Calculated properties

r²SCAN run on MoSSe, atomically thin sheet finished: a-axis lattice constant = 3.251 Å, b-axis length = 5.624 Å, mean distance to the closest neighbouring atom = 2.445 Å, thickness d from the bottommost to the topmost atom = 3.345 Å, mean nearest-neighbour (NN) distance of sulfur for a coordination number of 3 = 2.409 Å
PBEsol run on β-plumbous fluoride(111) surface, thickness t = 6.8 Å finished: electron affinity (EA) = 2.0 eV
HSE06@PBE run on disodium acetylide (I4₁/acd) finished: calculated minimum direct band gap = 4.718 eV
SevenNet-l3i5 (machine-learned potential) run on neighborite (sodium magnesium trifluoride) finished: volume = 12 Å³/atom; vs measured: volume 11.18 Å³/atom (150 K, diffraction)
PBEsol run on corundum-type diindium trioxide, neutral vacant oxygen site (Va_{O}), O-rich limit, 30-atom supercell finished: defect formation enthalpy ΔHf = 3.8 eV
r²SCAN+D4 run on BiSbTe₃ (R3m), atomically thin sheet, number of layers: 3 finished: me* = 0.14 m₀
r²SCAN run on Fe₆AlInC₂ (Fm-3m) finished: net magnetization = 1.2 Bohr magnetons per atom
revPBE+D3(BJ) run on hcp Au (P63/mmc), (0001) surface, 12.2 Å film finished: surface energy σ = 1.7 J/m^2; vs measured: Au (Fm-3m): mean surface energy 1.4 J/m² (solid-vapor)
PBEsol run on CSi₅ (P3m1), neutral vacant silicon site (Va_{Si}) (site 1 of 5), Si-rich limit, 24-atom supercell finished: defect formation enthalpy ΔHf = 1.9 eV
PBE run on NiCu5 (C2/m), (010) surface, 7.5 Å film finished: vacuum work function = 4.5 eV
r²SCAN run on FeCl3, sheet (remark: not the ground state) finished: net magnetization = 1.2 Bohr magnetons per atom
HSE06@PBE run on cadmium dichloride (R-3m), atomically thin sheet, 1 ML finished: VBM depth below vacuum = 8.9 eV
r²SCAN run on 4H-zinc monoselenide(10-10) surface, thickness t = 10.3 Å finished: VBM depth below vacuum = 5.8 eV; vs measured: ZnSe (phase not stated): ionisation energy 6.82 eV (photothreshold)
r²SCAN run on Al2AsN (Cm), (010) surface, 8.9 Å film finished: surface energy σ = 0.5 J/m^2
PBE run on Co₂AgCu(110) surface (P4mm), thickness t = 5.7 Å finished: mean distance to the closest neighbouring atom = 2.459 Å, height difference between the highest and lowest nuclei in the film = 4.223 Å, shortest interatomic distance d_min = 2.282 Å
LDA run on thallium gallium selenide(100) surface (I4/mcm), thickness t = 11.7 Å finished: VBM depth below vacuum = 5.7 eV
PW91 run on Al₂BAs₃(11-20) surface (P3m1), thickness t = 7.7 Å (remark: doubtful: it includes the strain energy of another functional's geometry) finished: surface energy σ = 0.6 J/m^2
SevenNet-0+D3(BJ) (machine-learned potential) run on GaAl₅N₆ (P31m), silicon dopant on a nitrogen site (Si_{N}) (site 2 of 3), site fraction 1/18 finished: substitution energy E_sub = 7.5 eV
PBEsol run on zinc-blende indium mononitride, silicon dopant on a nitrogen site (Si_{N}), site fraction 1/16 finished: substitution energy E_sub = 3.0 eV
PBEsol run on AlGaPAs (Pmc21), (010) surface, 13.6 Å film finished: surface energy σ = 0.6 J/m^2
WC run on lithium-intercalated graphite (LiC₆), (10-10) surface, thickness t = 11.2 Å finished: calculated energy gap = 0.0 eV; vs measured: bulk LiC6 (P6/mmm): band gap 0 eV (a metal, no gap)
r²SCAN+D4 run on In₃GaSe₃S (P3m1), neutral antisite sulfur on the selenium sublattice (S_{Se}) (site 3 of 3), relative to the pure elements, supercell of 32 atoms (remark: doubtful: it includes the strain energy of another functional's geometry) finished: defect formation enthalpy ΔHf = -0.2 eV
HSE06 run on ZrTiN2O (Cc) finished: calculated energy gap = 2.7 eV
PET-MAD-S 1.6 (machine-learned potential) run on Cd₈Zn₄Se₅S₃Te₄ (P1) finished: formation enthalpy = -0.7 eV per atom
LDA run on 3R-molybdenum(IV) selenide (R3m), atomically thin sheet, 1 ML (remark: doubtful) finished: me* = 0.56 m₀
PBE+D3(BJ) run on magnesium indium selenide (R-3m) finished: volume = 27 Å³/atom
HSE06@PBE run on rock-salt YN (Fm-3m), (110) surface, 6.9 Å film finished: electron affinity (EA) = 1.6 eV
PBE run on fcc cobalt metal(111) surface, thickness t = 4.0 Å (remark: doubtful) finished: mean distance to the closest neighbouring atom = 2.375 Å, height difference between the highest and lowest nuclei in the film = 1.911 Å, shortest interatomic distance d_min = 2.375 Å
WC run on HfZrSi₂O₈ (I-4m2), neutral antisite hafnium on the silicon sublattice (Hf_{Si}) (site 1 of 2), 36-atom simulation cell finished: calculated maximum bandgap in the neighbourhood of the Fermi energy = 4.589 eV, calculated occupied-unoccupied gap = 4.589 eV
vdW-DF2 run on epsilon-indium(II) selenide, atomically thin sheet, number of layers: 2 finished: VBM depth below vacuum = 5.8 eV
PBEsol run on copper(I) chromite (C2/m), neutral vacant oxygen site (Va_{O}), relative to the pure elements, supercell of 32 atoms finished: defect formation enthalpy ΔHf = 4.6 eV
revPBE+D3(BJ) run on MgZnSe2 (R-3m), (10-10) surface, 7.7 Å film (remark: doubtful: it includes the strain energy of another functional's geometry) finished: surface energy σ = 1.1 J/m^2